C44H26 (P-1): calculated and measured properties

Volume. Calculations give 9.23 Å³/atom with r2SCAN+rVV10. Measurements give 9.60 Å³/atom (296 K, diffraction).